{"formula": "LuOs2Si", "sg": "#166", "xc": "GGA-PBE", "volume [Å3/atom]": 17}
{"formula": "Be2ZrSiN4", "sg": "#121", "xc": "r²SCAN", "volume [Å3/atom]": 10}
{"formula": "CaBrCl", "sg": "Pmn21", "xc": "GGA-PBE", "volume [Å3/atom]": 32}
{"formula": "CrB-type ZrAl", "sg": "Cmcm", "xc": "GGA-PBEsol", "volume [Å3/atom]": 19}
{"formula": "CsC2N3", "sg": "#1", "xc": "r²SCAN+rVV10", "volume [Å3/atom]": 17}
{"formula": "Cs3Pb2F9", "sg": "#160", "xc": "r²SCAN+rVV10", "volume [Å3/atom]": 20}
{"formula": "SnBrF", "sg": "P4/nmm", "xc": "r²SCAN+rVV10", "volume [Å3/atom]": 21}
{"formula": "Mn7Ir6", "sg": "#139", "xc": "r²SCAN", "volume [Å3/atom]": 14}
{"formula": "Fe2Co2N", "sg": "#123", "xc": "GGA-PBE", "volume [Å3/atom]": 11}
{"formula": "RbYS2", "sg": "#160", "xc": "HSE06", "volume [Å3/atom]": 27, "experiment": "RbYS2 (R-3m): volume = 26.95 Å³/atom (302 K, diffraction)"}
{"formula": "NaZnGa", "sg": "#63", "xc": "r²SCAN", "volume [Å3/atom]": 19}
{"formula": "GdPd2Al", "sg": "#62", "xc": "r²SCAN", "volume [Å3/atom]": 19}